First-principles data

| Formula | Symmetry | Case | Method | V/N [Å3/atom] | observed |
|---|---|---|---|---|---|
| HeAs₂Se₃ | Pmn2₁ | - | r²SCAN+rVV10 | 25.6 | - |
| ThH2Br2 | P-3m1 | - | optB86b-vdW | 19.4 | - |
| ZrAsTe | P4/nmm | - | r²SCAN+rVV10 | 24.0 | - |
| HgHSO₄ | P2₁/c | - | HSE06+D3 | 14.2 | - |
| Sc3PbB | Pm-3m | - | r2SCAN | 20.4 | volume = 19.75 Å³/atom (diffraction) |
| GaVOs₂ | Fm3̄m | - | r²SCAN+rVV10 | 13.5 | - |
| ScNaCl₄ | P2/c | - | HSE06+D3 | 23.9 | ScNaCl4 (Pbcn): volume = 25.52 Å³/atom (diffraction) |
| SnTi₃H₂ | P4₂/mmc | - | r2SCAN | 12.7 | - |
| SrSeBr | P2₁/c | - | vdW-DF-cx | 27.8 | - |
| TaTlK₂S₄ | P2₁ | non-spin-polarized | r²SCAN+rVV10 | 28.3 | - |
| Ta₂BCl₂ | P3̄m1 | - | r²SCAN+rVV10 | 17.1 | - |
| RhTi | P4/mmm | - | r2SCAN | 14.7 | volume = 14.60 Å³/atom (diffraction) |
| B2 AuY | - | - | r2SCAN | 23.0 | volume = 22.54 Å³/atom (diffraction) |
| MnBaAsF | P4/nmm | - | r²SCAN+rVV10 | 21.5 | - |
| CuBa₂Se | Cmcm | - | r2SCAN | 36.0 | - |
| TaCaNaS₄ | Pnma | - | r²SCAN+rVV10 | 26.2 | - |